DFT results

Within rVV10, Sc2Se2Te (R3m) is found to have a V/N of 26.3 Å3/atom.
Co3Pd5 (P4/mmm) (+1.5% biaxial strain in the (001) plane) was studied in MEAM (force field), where its V/N equals 13.6 Å3/atom.
Within PBEsol, USb2 (P4/nmm) (+1.5% uniaxial strain along [100]) is found to have a V/N of 25.7 Å3/atom. In the lab, unstrained USb2 (P4/nmm) shows a volume of 26.59 Å³/atom (diffraction).
Pb4GeTe5 (I4, #79) was studied in r2SCAN, where its V/N equals 33.7 Å3/atom.